DFT results

V4GeSiN2 (space group P-6m2) / hybrid DFT (HSE06) / DOS within ~0.2 eV of E_F 0.644 states/eV per atom
B19 TiAu martensite, biaxially strained by +1.5% in the (001) plane / hybrid DFT (HSE06) (remark: without LO-TO splitting) / maximum zone-center phonon frequency (no LO-TO splitting) 222 cm-1
SrCaHf2N4 (space group P4mm), +1.6% biaxial strain in the (001) plane, other dimensions held / r²SCAN+D3(BJ) (remark: without LO-TO splitting) / maximum zone-center phonon frequency (no LO-TO splitting) 752 cm-1
InSb (space group R3̄m, No. 166) / HISS / calculated bandgap energy 0.00 eV [measured: InSb (F-43m): band gap 0.16 eV]
SrAg₂Sn₃ (space group P6/mmm, No. 191) / PBEsol+SOC / DOS within ~0.2 eV of E_F 0.408 states/eV per atom
CrFeSe₂ (space group P4̄m2, No. 115) / DFT (LDA) (remark: not the ground state) / calculated bandgap energy 0.00 eV
LaPtAs (space group I4₁md, No. 109) / DFT (PBEsol) / volume 22.1 Å³/atom
CaPtCu₂ (space group R3m, No. 160), fixed CaNiCu₂ cell / PET-OMat-S (machine-learned potential) (remark: without LO-TO splitting) / maximum zone-center phonon frequency (no LO-TO splitting) 274 cm-1